Benchmark for Cs2LiNbS4 (P-1)

Volume: calculated: DFT-PBE 32.58 Å³/atom; r²SCAN+rVV10 30.38 Å³/atom; HSEsol 30.24 Å³/atom | lab: 30.37 Å³/atom (diffraction)